Calculated properties

* SrCuSn (P6$_3$/mmc, No. 194): DFT (PBEsol) electronic density of states near the Fermi level (within about 0.2 eV) 0.907 states/eV per atom
* MnNi$_6$Cu (P4/mmm, No. 123): r2SCAN meta-GGA magnetic moment 0.93 μ_B/atom
* Mo$_3$S$_2$Se$_4$ (P3m1, No. 156): LDA (VWN) calculated band gap 0.48 eV
* Mo$_3$Ru$_2$Cu$_3$ (R32, No. 155): DFT-LDA electronic density of states near the Fermi level (within about 0.2 eV) 0.663 states/eV per atom
* ScFeO$_3$ (R$\bar{3}$c, No. 167): HSE06 hybrid DFT magnetic moment 1.00 μ_B/atom
* SrPdBr6 (R-3m): r2SCAN meta-GGA (remark: doubtful) effective mass of electrons 0.23 m₀
* Ba$_3$OS$_2$ (P$\bar{3}$m1, No. 164), P3m1 order with 17% unlike pairs: DFT (PBEsol) transverse acoustic velocity v$_T$ in polycrystalline form 2.205 km/s, Debye temperature (elastic) 242.8 K
* ordered Mg$_{0.5}$Zn$_{0.5}$VO$_3$ (Amm2, No. 38), spins parallel: r2SCAN0 maximum atom-resolved spin moment 1.043 μB
* PdAuAg$_2$Sn$_6$ (P2, No. 3): DFT (PBEsol) E$_{form}$ -0.10 eV/atom
* Mo$_2$Sb$_3$ (R$\bar{3}$c, No. 167): HSE12 electronic density of states near the Fermi level (within about 0.2 eV) 0.606 states/eV per atom
* GaBNSb (Cmm2): HISS+SOC calculated band gap 0.00 eV
* MgAgAlSe$_3$ (Cm, No. 8), -2% uniaxial strain along [010]: PET-OMat-S (machine-learned potential) strain energy per atom 1.654 meV/atom, uniaxial normal stress (compression negative) -1.020 GPa
* K$_2$PbBr$_4$ (C2/m, No. 12): PET-MAD-S 1.6 (machine-learned potential) Voigt–Reuss–Hill shear modulus 7.89 GPa, Young's modulus E in the Hill approximation 20.14 GPa, Voigt-Reuss-Hill Poisson ratio ν$_{VRH}$ 0.276, longitudinal wave speed c$_L$ in a polycrystal 2.542 km/s, transverse acoustic velocity v$_T$ in polycrystalline form 1.413 km/s, Debye temperature (elastic) 141.5 K
* V2Mn3CoPb2 (R3m): MACE-MPA-0 (machine-learned potential) bulk elastic modulus 96 GPa
* ScLu$_2$TaO$_7$ (Cmcm, No. 63): r2SCAN meta-GGA effective mass of electrons 1.08 m₀
* Pb$_4$Si$_3$ (R3m, No. 160): r2SCAN meta-GGA E$_{form}$ 0.38 eV/atom
* MnSiN$_2$ (P6$_3$/mmc, No. 194): DFT (PBEsol) (remark: not the ground state) electronic density of states near the Fermi level (within about 0.2 eV) 0.481 states/eV per atom, degree of spin polarisation around E$_F$ 3.99 %, Voigt–Reuss–Hill shear modulus 122.7 GPa, Young's modulus E in the Hill approximation 305.5 GPa, stiffness matrix element C11 267.1 GPa, stiffness matrix element C12 66.11 GPa
* ZnInPO (Pmc2$_1$, No. 26): WC electronic density of states near the Fermi level (within about 0.2 eV) 0.082 states/eV per atom
* Hf3Zr2TaN6 (P3m1): PET-OMAD-S (machine-learned potential) stiffness matrix element C44 136.3 GPa, Voigt-Reuss-Hill Poisson ratio ν$_{VRH}$ 0.256, longitudinal wave speed c$_L$ in a polycrystal 6.098 km/s, transverse acoustic velocity v$_T$ in polycrystalline form 3.494 km/s, Debye temperature (elastic) 515.0 K
* Ta2Ru (C2/m), +2.4% uniaxial strain along [100], other dimensions held: PET-OMat-S (machine-learned potential) strain energy per atom 8.343 meV/atom, uniaxial normal stress (compression negative) 6.423 GPa
* B$_7$As$_3$Sb$_4$ (R3, No. 146), -2.4% biaxial strain in the (0001) plane: DFT (PBEsol) volume 15.3 Å^3/atom
* Sc$_2$TiN$_3$ (Cmmm, No. 65): r2SCAN+D3(BJ) volume 10.5 Å^3/atom
* NiTaMo$_4$ (Cmmm, No. 65): RPA@r2SCAN E$_{form}$ 0.12 eV/atom
* NbAu2Co (P4/mmm): PET-OMat-S (machine-learned potential) (remark: doubtful: it relaxed to a cell whose proportions differ from the given one's by over 8%) Voigt–Reuss–Hill shear modulus 21.64 GPa, Young's modulus E in the Hill approximation 62.19 GPa, stiffness matrix element C11 190.6 GPa, stiffness matrix element C12 140.9 GPa, stiffness matrix element C13 155.3 GPa, stiffness matrix element C33 194.7 GPa
* In$_4$SnSe$_8$ (R3m, No. 160): DFT (PBEsol) volume 26.9 Å^3/atom
* TiSnPtS$_6$ (R3, No. 146), +2% biaxial strain in the (0001) plane: HSE06+D3 calculated direct band gap 1.671 eV, orientationally averaged effective hole mass (harmonic average) 0.937 m₀, strain energy per atom 7.434 meV/atom, average in-plane stress (tensile positive) 2.925 GPa
* L12 PtNi$_3$, +2% biaxial strain in the (111) plane: PBEsol+DMFT largest screened d-shell local moment in the paramagnetic phase 0.331 μB, maximum instantaneous local moment of a d shell 1.057 μB, quasiparticle mass renormalization 2.016
* VRu (Imma, No. 74): r2SCAN meta-GGA unit cell dimension a 2.961 Å, unit cell dimension b 4.204 Å, lattice parameter c 8.582 Å, crystal density 9.451 g/cm^3, average distance from each atom to its closest neighbor 2.541 Å
* fcc Ag, +0.75% biaxial strain in the (110) plane: r2SCAN meta-GGA volume 17.4 Å^3/atom [measured: unstrained Ag (Fm-3m): volume = 17.06 Å³/atom (diffraction)]
* Cr$_3$FeS$_4$ (I$\bar{4}$2m, No. 121): HSE06 hybrid DFT electronic density of states near the Fermi level (within about 0.2 eV) 0.390 states/eV per atom, degree of spin polarisation around E$_F$ 100 %, maximum atom-resolved spin moment 3.442 μB
* CoPd$_4$In$_3$ (P2/m, No. 10), +1.6% biaxial strain in the (001) plane, other dimensions held: PET-OMat-S (machine-learned potential) strain energy per atom 6.496 meV/atom, average in-plane stress (tensile positive) 3.706 GPa
* CuIn2PtO6 (R3), on the lattice of CuBi2PtO6: DFT (PBEsol) magnetic moment 0.10 μ_B/atom